crystal & space group & case & theory & result & experimental value \\
\hline
ilmenite-type TiCdO$_{3}$ & - & - & DFT-PBE & density 5.681 g/cm³; mean distance to the nearest neighbour 1.965 Å; lattice constant a 5.295 Å; lattice constant c 15.04 Å; mean distance from the Cd site to its 6 nearest neighbours 2.343 Å & density 5.8 g/cm³ (ilmenite), a = 5.248, c = 14.906 Å (ilmenite, low-temperature form) \\
TiPbO$_{3}$ & I4/mcm, no. 140 & - & DFT-PBEsol & density 8.351 g/cm³; mean distance to the nearest neighbour 2.105 Å; lattice constant a 5.537 Å; lattice constant c 7.864 Å; mean distance from the Pb site to its 12 nearest neighbours 2.774 Å & TiPbO3 (tetragonal, P4mm): density 7.95 g/cm³ (single crystal, 293 K) \\
Zn$_{3}$Hg$_{2}$MgSe$_{6}$ & P31m, no. 157 & - & DFT (LDA) & density 6.286 g/cm³; mean distance to the nearest neighbour 2.459 Å; lattice constant a 7.027 Å; lattice constant c 6.767 Å; mean distance from the Hg site to its 4 nearest neighbours 2.598 Å & - \\
zinc-blende BN & - & - & DFT-PBEsol & density 3.510 g/cm³; mean distance to the nearest neighbour 1.562 Å; lattice constant a 3.608 Å; mean distance from the B site to its 4 nearest neighbours 1.562 Å & density 3.48 g/cm³ (cubic, zincblende, theoretical density), a = 3.615 Å (cubic (fcc)) \\
Re4S2SeTe5 & P3m1 & - & rev-vdW-DF2 & density 9.630 g/cm³; mean distance to the nearest neighbour 2.586 Å; lattice constant a 3.343 Å; mean distance from the Re site to its 6 nearest neighbours 2.630 Å & - \\
HfCo3 & R-3m & - & DFT-r2SCAN & density 11.49 g/cm³; mean distance to the nearest neighbour 2.500 Å; lattice constant a 5.271 Å; lattice constant c 19.20 Å; mean distance from the Co site to its 12 nearest neighbours 2.622 Å & - \\
ScLuSi$_{2}$O$_{7}$ & C2/m, no. 12 & ordered C2 structure with 67% unlike-atom pairs & DFT-r2SCAN & density 4.862 g/cm³; mean distance to the nearest neighbour 1.722 Å; lattice constant a 10.33 Å; lattice constant b 8.653 Å; lattice constant c 6.656 Å; β of the conventional cell 116.9 ° & - \\
Ga4Al2N5Sb & P3m1 & - & DFT-PBE & density 5.120 g/cm³; mean distance to the nearest neighbour 2.007 Å; lattice constant a 3.176 Å; lattice constant c 19.48 Å; mean distance from the Sb site to its 4 nearest neighbours 3.068 Å & - \\
P$_{2}$TaNbO$_{8}$ & Pm, no. 6 & - & DFT-PBEsol & density 4.930 g/cm³; mean distance to the nearest neighbour 1.803 Å; lattice constant a 4.736 Å; lattice constant b 3.074 Å; lattice constant c 10.73 Å; β of the conventional cell 90.98 ° & - \\
HfSi$_{3}$O$_{8}$ & C2, no. 5 & - & DFT-PBEsol & density 3.012 g/cm³; mean distance to the nearest neighbour 1.647 Å; lattice constant a 7.493 Å; lattice constant b 7.631 Å; lattice constant c 7.536 Å; β of the conventional cell 90.05 ° & - \\
Au2Nb3S6Te & P-62m & - & DFT-PBEsol & density 7.414 g/cm³; lattice constant a 5.659 Å; lattice constant c 8.018 Å & - \\
PbMg & P$\bar{6}$m2, no. 187 & - & DFT-PBEsol & density 7.440 g/cm³; mean distance to the nearest neighbour 3.231 Å; lattice constant a 3.414 Å; lattice constant c 5.120 Å; mean distance from the Mg site to its 12 nearest neighbours 3.322 Å & - \\
InS & Fm$\bar{3}$m, no. 225 & - & DFT-PBEsol & density 5.590 g/cm³; mean distance to the nearest neighbour 2.794 Å; lattice constant a 5.588 Å; mean distance from the In site to its 6 nearest neighbours 2.794 Å & InS (Pnnm): density 5.18 g/cm³ \\
Na3As-type Rb$_{3}$Sb & - & - & DFT-PBEsol & density 3.293 g/cm³; mean distance to the nearest neighbour 3.663 Å; lattice constant a 6.291 Å; lattice constant c 11.13 Å; mean distance from the Rb site to its first shell of neighbours 3.990 Å & a = 6.29, c = 11.17 Å (Na3As type); Rb3Sb (cubic): density 3.64 g/cm³ (X-ray density) \\
MoWTe4 & P-6m2 & - & rev-vdW-DF2 & density 8.605 g/cm³; mean distance to the nearest neighbour 2.734 Å; lattice constant a 3.535 Å; lattice constant c 14.09 Å; mean distance from the W site to its 6 nearest neighbours 2.737 Å & - \\
AlY$_{2}$P$_{3}$ & P$\bar{6}$m2, no. 187 & - & DFT-PBEsol & density 4.032 g/cm³; mean distance to the nearest neighbour 2.709 Å; lattice constant a 3.797 Å; lattice constant c 9.821 Å; mean distance from the Al site to its 6 nearest neighbours 2.629 Å & - \\
KYNb2O6 & P4/mmm & - & DFT-r2SCAN & density 5.310 g/cm³; mean distance to the nearest neighbour 2.149 Å; lattice constant a 4.021 Å; lattice constant c 7.926 Å; mean distance from the Nb site to its 6 nearest neighbours 2.008 Å & - \\
Mg2Hg3SeTe4 & R3m & - & DFT-PBE & density 5.957 g/cm³; mean distance to the nearest neighbour 2.781 Å; lattice constant a 4.625 Å; lattice constant c 55.97 Å; mean distance from the Hg site to its 4 nearest neighbours 2.844 Å & - \\
Ta3Nb4P7 & C2/m & - & DFT-PBEsol & density 8.633 g/cm³; mean distance to the nearest neighbour 2.464 Å; lattice constant a 17.43 Å; lattice constant b 3.260 Å; lattice constant c 8.649 Å; β of the conventional cell 117.7 ° & - \\
GaSb & - & ε$_{biax}$ = +1% in the (001) plane & DFT-PBEsol & density 5.511 g/cm³; mean distance to the nearest neighbour 2.656 Å; shortest distance from Ga to its first shell of neighbours 2.656 Å; longest distance from Ga to its first shell of neighbours 2.656 Å; strain normal to the (001) plane -0.919 % & unstrained GaSb (F-43m): density 5.6 g/cm³ (solid at its melting point) \\
Lu$_{2}$Si$_{2}$O$_{7}$ & Fd$\bar{3}$m, no. 227 & -0.5% uniaxial deformation along [110] & DFT-r2SCAN & density 7.976 g/cm³; mean distance to the nearest neighbour 1.879 Å; shortest distance from Si to its first shell of neighbours 1.806 Å; longest distance from Si to its first shell of neighbours 1.817 Å; mean transverse strain 0.134 % & unstrained Lu2Si2O7 (type C (monoclinic), C2/m): density 6.02 g/cm³ (powder, 293 K, pycnometer) \\
AlB$_{2}$P$_{3}$ & P3m1, no. 156 & - & DFT-PBE & density 2.693 g/cm³; mean distance to the nearest neighbour 2.034 Å; lattice constant a 3.414 Å; lattice constant c 8.646 Å; mean distance from the Al site to its 4 nearest neighbours 2.278 Å & - \\
SnCdO$_{2}$ & P4mm, no. 99 & - & rVV10 & density 6.091 g/cm³; mean distance to the nearest neighbour 2.245 Å; lattice constant a 4.030 Å; lattice constant c 4.417 Å; mean distance from the Cd site to its 4 nearest neighbours 2.244 Å & - \\
SbBP$_{2}$ & R3m, no. 160 & - & DFT-PBE & density 4.161 g/cm³; mean distance to the nearest neighbour 2.147 Å; lattice constant a 3.437 Å; lattice constant c 22.76 Å; mean distance from the Sb site to its 4 nearest neighbours 2.769 Å & - \\
fcc Co & - & ε$_{biax}$ = -2.4% in the (001) plane & DFT-PBE & density 9.100 g/cm³; mean distance to the nearest neighbour 2.435 Å; shortest distance from Co to its first shell of neighbours 2.435 Å; longest distance from Co to its first shell of neighbours 2.501 Å; strain normal to the (001) plane 2.800 % & unstrained Co (fcc, Fm-3m): density 8.8 g/cm³ (298 K) \\
C15 Mo$_{2}$Zr & - & ε$_{biax}$ = -0.8% in the (001) plane & DFT-r2SCAN & density 8.652 g/cm³; mean distance to the nearest neighbour 2.818 Å; shortest distance from Mo to its first shell of neighbours 2.663 Å; longest distance from Mo to its first shell of neighbours 2.686 Å; strain normal to the (001) plane 0.954 % & unstrained Mo2Zr (C15 Laves, Fd-3m): density 8605 kg/m³ (polycrystal, X-ray density) \\
AlGaPSb & Pmm2, no. 25 & - & DFT-PBEsol & density 4.264 g/cm³; mean distance to the nearest neighbour 2.462 Å; lattice constant a 4.087 Å; lattice constant b 4.093 Å; lattice constant c 5.806 Å; mean distance from the P site to its 4 nearest neighbours 2.419 Å & - \\
YLaO$_{3}$ & R$\bar{3}$c, no. 167 & - & DFT-PBEsol & density 6.061 g/cm³; mean distance to the nearest neighbour 2.244 Å; lattice constant a 6.017 Å; lattice constant c 14.46 Å; mean distance from the Y site to its 6 nearest neighbours 2.231 Å & - \\
ZrAl$_{2}$BaO$_{6}$ & R32, no. 155 & - & DFT-PBEsol & density 5.801 g/cm³; mean distance to the nearest neighbour 1.996 Å; lattice constant a 5.349 Å; lattice constant c 13.12 Å; mean distance from the Zr site to its 3 nearest neighbours 2.070 Å & - \\
wurtzite SiGe & P63mc & - & DFT-r2SCAN & density 3.926 g/cm³; mean distance to the nearest neighbour 2.396 Å; lattice constant a 3.905 Å; lattice constant c 6.453 Å; shortest distance from Si to another atom 2.396 Å & - \\
SnZnS$_{2}$ & P4mm, no. 99 & - & rev-vdW-DF2 & density 4.592 g/cm³; mean distance to the nearest neighbour 2.510 Å; lattice constant a 4.822 Å; mean distance from the Zn site to its 4 nearest neighbours 2.415 Å & - \\
FeS & P4/nmm & - & rev-vdW-DF2 & density 4.600 g/cm³; mean distance to the nearest neighbour 2.165 Å; lattice constant a 3.571 Å; lattice constant c 4.976 Å; mean distance from the S site to its 4 nearest neighbours 2.165 Å & density 4.3 g/cm³ (mackinawite, natural mineral, minor Ni, calculated from X-ray cell), a = 3.684, c = 5.033 Å (298 K, powder X-ray diffraction) \\